Computed values

rock-salt ScN (Fm-3m), +1.12% shear strain between [110] and [001]; GGA-PBEsol; D(E) averaged from about 0.2 eV below to about 0.2 eV above E_F: 0.031 states/eV per atom; strain energy: 0.740 meV atom⁻¹; shear component of the stress tensor: 1.899 GPa
TiPd (Pmma, no. 51), at 9 GPa; DFT-LDA; D(E) averaged from about 0.4 eV below to about 0.4 eV above E_F: 1.151 states/eV per atom
FeSi (P6_3/mmc, no. 194), started as wurtzite; TPSS (remark: doubtful: it includes the strain energy of another functional's geometry); energy relative to the P213 phase: 838.1 meV atom⁻¹
Ta2CN (P4/nmm, no. 129); SevenNet-0 (machine-learned potential); cell volume per atom: 11 Å³/atom
In4P3N (P-43m), +1.6% biaxial strain in the (001) plane; optB88-vdW (remark: doubtful); D(E) averaged from about 0.2 eV below to about 0.2 eV above E_F: 0.037 states/eV per atom
La2ScAlO6 (R-3, no. 148), +1% uniaxial strain along [1-100]; PET-OMat-S (machine-learned potential); strain energy: -0.121 meV atom⁻¹; longitudinal stress in uniaxial tension (+) or compression (−): 2.226 GPa
Au (Fm-3m, no. 225); r2SCAN meta-GGA; D(E) averaged from about 0.2 eV below to about 0.2 eV above E_F: 0.271 states/eV per atom; avg. Fermi velocity v_F: 14.23 10⁵ m/s; modulus of rigidity (Hill average): 19.10 GPa; VRH-averaged elastic modulus E: 55.06 GPa; single-crystal elastic constant C11: 171.5 GPa; single-crystal elastic constant C12: 148.8 GPa; vs expt.: shear modulus = 27 GPa (polycrystal, pure, annealed), Young's modulus = 78.5 GPa (300 K), C11 = 186 GPa (fcc, single crystal, 298 K), C12 = 157 GPa (fcc)
Fe9Cu3C5 (P-62m, no. 189); GGA-PBE; a-axis lattice constant: 8.358 Å; c-axis lattice parameter: 2.606 Å
In6AsSb5 (Cm); GGA-PBEsol; formation energy per atom: -0.1 eV/atom
Ba2TiPbO6 (P4/mmm, no. 123), at 8 GPa; GGA-PBEsol; volume change: -4.853 %
InGa2As3 (Cm, no. 8); GFN1-xTB (tight binding); cell volume per atom: 25 Å³/atom
ScInN2 (P4/mmm); GGA-PBEsol (remark: doubtful); lowest Γ-point phonon frequency excluding acoustic modes (imaginary reported as negative): 150.4 cm^-1
TiWAl4 (Amm2, no. 38), +2% uniaxial strain along [001]; GGA-PBEsol; longest Ti bond length in the first coordination shell: 2.959 Å; average strain perpendicular to the loading direction: -0.710 %
Bi3SbSeTe5 (Cm, no. 8), -1% biaxial strain in the (100) plane; PBE+D3(BJ); a-axis lattice constant: 20.36 Å; b: 4.269 Å; c-axis lattice parameter: 7.404 Å; theoretical density: 7.617 g/cm3; ⟨d_NN⟩: 3.006 Å; shortest Se nearest-neighbour distance: 2.838 Å
ZrNbO4 (P4/mmm, no. 123); GGA-PBE; D(E) averaged from about 0.2 eV below to about 0.2 eV above E_F: 0.726 states/eV per atom
InLiO (P4/mmm); SevenNet-l3i5 (machine-learned potential) (remark: without LO-TO splitting); highest phonon wavenumber at q = 0 (without LO–TO splitting): 395 cm^-1
PbSi3Ge4 (Amm2, no. 38), +4.5% shear strain between [001] and [010]; PET-OMat-S+D3(BJ) (machine-learned potential); strain energy: 6.940 meV atom⁻¹; shear component of the stress tensor: 2.080 GPa
cubic perovskite PbSnO3, at 9 GPa; DFT-LDA; calculated bandgap: 1.3 eV; vs expt.: PbSnO3 (Fd-3m) at ambient pressure: band gap = 2.8 eV (powder, UV-vis diffuse reflectance)
wurtzite InN (P6_3mc, no. 186), -2.25% biaxial strain in the (10-10) plane; WC (remark: without LO-TO splitting); highest phonon wavenumber at q = 0 (without LO–TO splitting): 573 cm^-1; vs expt.: InN (F-43m): highest zone-centre phonon = 457 cm⁻¹ (film, Raman scattering)
CdI2, 2D sheet, +1% biaxial strain in its plane; GGA-PBEsol; valence band maximum below the vacuum level: 6.4 eV
Fe5Co4Pt2Ni3 (P4mm), -3% uniaxial strain along [001]; EAM (force field); strain energy: 2.606 meV atom⁻¹; longitudinal stress in uniaxial tension (+) or compression (−): -2.374 GPa
In4GaAlAs6 (Cm, no. 8), at 1 GPa; r2SCAN meta-GGA; cell volume per atom: 26 Å³/atom
HfTi4C2N3 (R3m, no. 160), -1% biaxial strain in the (0001) plane; r2SCAN meta-GGA; cell volume per atom: 10 Å³/atom
Cd4Hg2SeS5 (P3m1), +1.5% biaxial strain in the (11-20) plane; GGA-PBEsol (remark: doubtful: the gap is so narrow that the bands may be crossed or inverted); calculated direct gap E_g,dir: 0.082 eV